Simulation summary

According to MS2, NbTaN2 (P-6m2) has an electronic density of states near the Fermi level (within about 0.2 eV) of 0.049 states/eV per atom.
As measured, unstrained Ni2MnIn (Fm-3m) has an ordered moment of 3.7 μB (for Mn, 15 K, XMCD). According to PBEsol, L21 Ni2MnIn (-0.8% biaxial strain parallel to (001)) has an electronic density of states near the Fermi level (within about 0.2 eV) of 0.698 states/eV per atom, an average electron speed at the Fermi level of 4.510 10⁵ m/s, a spin polarization around the Fermi energy of -34.34 % and a largest on-site spin moment of 3.529 μB.